First-principles data

formula, space group, system, functional, volume [Å3/atom], experiment
MgPbSSe, "Pm, #6", at 4 gigapascals, rev-vdW-DF2, 22.9, -
Bi2AlIn, "R-3m, #166", under uniaxial strain of +3% in the [0001] direction, PET-OMAD-S (machine-learned potential), 27.8, -
CdPbS2, "R-3m, #166", -, LAK, 24.5, -
Zn3MgO4, "Cm, #8", biaxially strained by +1.5% in the (001) plane, PW91, 12.5, -
AlB3N4, "C2/m, #12", at 2 gigapascals, PET-OMAD-S+D3(BJ) (machine-learned potential), 8.9, -
Cd6S2SeTe3, "Cm, #8", biaxially strained by -2% in the (001) plane, DFT (LDA), 28.4, -
Zr2TiO6, "Immm, #71", at 1.5 gigapascals, MACE-MPA-0 (machine-learned potential), 10.7, -
Ga5PAs2Sb2, "Cm, #8", -, DFT-PBE, 25.5, -
Ga3InO6, "Cm, #8", biaxially strained by +2% in the (010) plane, GFN1-xTB (tight binding), 12.2, -
Co3SeSn2Te, "R3m, #160", -, DFT-PBEsol, 16.9, -
BiCdBaF, "P4/nmm, #129", under uniaxial strain of +1% in the [001] direction, DFT-r2SCAN, 27.1, -
SnTiPb2O6, "P4/mmm, #123", at 3 gigapascals, DFT-PBE, 13.0, -
Ga3AlB2N6, Cm, -, rev-vdW-DF2, 12.9, -
VMnAsP, "P3m1, #156", at 1.5 gigapascals, CHGNet 0.3.0 (machine-learned potential), 13.4, -
AuSbF4, "Cmmm, #65", -, rev-vdW-DF2, 18.6, -
hessite (disilver telluride), -, biaxially strained by +0.75% in the (001) plane, DFT-r2SCAN, 23.2, "unstrained Ag2Te (P21/c): volume 22.56 Å³/atom (297 K, diffraction)"